## RhPdCd2H2 (space group P4/mmm)
r²SCAN results
magnetic moment: 0.00 μB/atom

## HgCdS2 (space group P-4m2)
r²SCAN results
calculated bandgap: 0.59 eV

## Sc2MnSi2 (space group C2/m)
r²SCAN results
formation energy: -0.75 eV per atom

## CuNiF5 (space group C2)
r²SCAN+U results
formation energy: -1.91 eV per atom

## NaLiReAl (space group P4/nmm), spin-unpolarized
r²SCAN results
density: 5.39 g/cc
cohesive energy: 3.54 eV per atom
N(EF): 0.35 per eV per atom

## Ti2MoAl (space group Fm-3m)
r²SCAN results
density: 5.72 g/cc
cohesive energy: 5.00 eV per atom
N(EF): 0.736 per eV per atom

## UVN3 (space group Pnma)
r²SCAN results
density: 9.99 g/cc
E_hull (compound itself excluded from the hull): 132 meV per atom
cohesive energy: 6.25 eV per atom
N(EF): 0.62 per eV per atom

## Pt2SbTe2 (space group P63/mmc)
a Pourbaix diagram (r²SCAN, with tabulated energies of ions and oxides) results
proportion of atoms other than O and H forming aqueous or gaseous species at 0.8 V and pH 1: 40 %
volume of oxygen-bearing solid decomposition products relative to the original volume at 0.8 V and pH 1: 0.3
Pourbaix decomposition energy at pH 1 and 0.8 V: 0.62 eV per atom

## potassium amide (space group P21/m), gap: G0W0, wavelength: 589, thickness: 500
r²SCAN results
calculated EP at the smallest direct gap: 1.48 eV

## delafossite AgCoO2 (space group R-3m)
GGA-PBE results
magnetic moment: 0.00 μB/atom

## Ni2In3 (space group P-3m1)
r²SCAN results
formation energy: -0.22 eV per atom
experiment: formation enthalpy -103.6 kJ/mol (298.15 K, experimental value quoted from Schmid)

## BaAg4TeSe2 (space group R-3m)
r²SCAN+rVV10 results
shear modulus G: 9 GPa
elastic modulus (E): 24 GPa